DFT results

* NbMoCr₃C₂ [Cm, no. 8], -2% [001] uniaxial strain: DFT (r2SCAN) (remark: doubtful: the average over energy may be far from the value at the Fermi level itself, and can even change the other way) near-Fermi-level density of states (DOS, window half-width ≈ 0.2 eV) 0.574 states/eV per atom
* copper selenophosphate [Pmn2₁, no. 31], (001) in-plane biaxial strain of -2%: DFT (r2SCAN) length of lattice vector a 7.520 angstrom, lattice parameter b 6.534 angstrom, c-axis length 6.453 angstrom, D_calc 5.629 g/cm3, mean nearest-neighbour distance 2.297 angstrom, shortest Cu–neighbor distance in the first coordination shell 2.365 angstrom; vs measured: Cu3PSe4 (Pmn21): a = 7.685, b = 6.656, c = 6.377 Å (on the paper's own axes)
* ZrNi₂Si₂ [I4/mmm, no. 139], (001) in-plane biaxial strain of +1%: vdW-DF near-Fermi-level density of states (DOS, window half-width ≈ 0.2 eV) 0.554 states/eV per atom
* kesterite-type copper zinc tin sulphide, -2.4% [110] uniaxial strain: hybrid DFT (HSE06) calculated band-gap energy 1.5 eV